With PBE+D3(BJ), we obtain for an ultrathin sheet of Al2SeS [P6_3mc] (2 layers) a hole effective mass mh* harmonically averaged over directions of 3.752 m₀. With PET-OMAD-S (machine-learned potential), we obtain for PdPtTe2 [P-3m1] a volume per atom of 21.4 Å³/atom. With HSEsol, we obtain for a (110) slab of beta-ThCl4 (11.9 Å film) a calculated band-gap energy of 5.30 eV. With PW91, we obtain for a (001) slab of WGeSi [Cmcm] (6.9 Å film) (remark: doubtful: it includes the strain energy of another functional's geometry) a surface formation energy of 1.81 J m-2. With PET-OMat-S (machine-learned potential), we obtain for CoAu3Cu2Sn6 [P-3m1] a B0 of 79 GPa. Calculations on CoNi3Si8 [C2/m] with LDA yield an average DOS within approximately ±0.4 eV of the Fermi level of 0.213 states/eV per atom. Calculations on Ga4SbAs2P [P-42m] with PET-OMat-S (machine-learned potential) yield an enthalpy of formation of -0.27 eV/atom. Calculations on YTaO4 [P21] with PBE yield a volume per atom of 12.1 Å³/atom. As measured, YTaO4 (P2/c) has a volume of 12.21 Å³/atom (diffraction). With PBEsol, we obtain for ZrNbC2 [R-3m] an enthalpy of formation of -0.81 eV/atom. With PET-MAD-S 1.6 (machine-learned potential), we obtain for the (100) surface of SrSi [Cmcm] (9.4 Å film) a surface formation energy of 1.03 J m-2. Calculations on SnGeHfSiO8 [Imm2] with PBEsol yield an alloy formation enthalpy from the Imm2 parent compounds SnGeSi2O8 and SnGeHf2O8 of 33.00 meV atom⁻¹. Calculations on NiTi [P2_1/m] with PBE yield an average DOS within approximately ±0.2 eV of the Fermi level of 0.671 states/eV per atom and an average Fermi velocity of 2.063 10⁵ m/s. With r²SCAN, we obtain for a neutral Te vacancy (next to 1 Mo and 2 Re) in MoReS2Te2 [Imm2] (24-atom cell) an average DOS within approximately ±0.4 eV of the Fermi level of 0.367 states/eV per atom. With mBJ, we obtain for a substitutional cadmium impurity at the gallium site in In2GaAlN4 [I-4] (1 in 4) (remark: doubtful) a total magnetic moment per cell of 1 Bohr magnetons. Calculations on a (100) slab of Si3CGe2 [I-4m2] (3.6 Å film) with LDA yield a VBM depth below vacuum of 4.40 eV. With LDA, we obtain for a (100) slab of VIrO4 [Cmmm] (6.3 Å film) an average DOS within approximately ±0.2 eV of the Fermi level of 0.817 states/eV per atom. Calculations on Ta2NbC3 [P-3m1] with PBEsol yield an average DOS within approximately ±0.4 eV of the Fermi level of 0.317 states/eV per atom. With PBEsol, we obtain for a substitutional carbon impurity at the nitrogen site (3-fold site) in MgSiN2 [P3m1] (1 in 18) an energy of substitution of 2.63 eV. Calculations on a (100) slab of HfSnO4 [Cmmm] (6.8 Å film) with MACE-MPA-0 (machine-learned potential) yield a surface formation energy of 0.76 J m-2. Calculations on MoNi [P4/mmm] with SevenNet-0 (machine-learned potential) (remark: doubtful: it relaxed to a cell whose proportions differ from the given one's by over 8%) yield a volume per atom of 13.3 Å³/atom. With optB88-vdW, we obtain for Fe4Mn2CoPt [P4/mmm] a net spin moment of 2.11 Bohr magnetons per atom. With TPSS, we obtain for a neutral nitrogen vacancy (next to 1 Hf and 5 Zr) in HfZr3N4 [P-1] (32-atom cell) an average DOS within approximately ±0.4 eV of the Fermi level of 0.328 states/eV per atom. Calculations on B1 ScP with PBEsol (remark: doubtful: it includes the strain energy of another functional's geometry) yield an enthalpy of formation of -1.54 eV/atom. Experiment gives ScP (Fm-3m) a formation enthalpy of -343 kJ/mol (298 K, Knudsen effusion at 1767-2209 K). With PBEsol, we obtain for a substitutional bismuth impurity at the tin site in SnCSi6 [R3m] (1 in 4) a lattice parameter a of 7.491 angstrom, a unit cell dimension c of 9.281 angstrom, an avg. dopant–NN distance (4 neighbors) of 2.551 angstrom and a per-atom volume change ΔV/V0 of 0.728 %.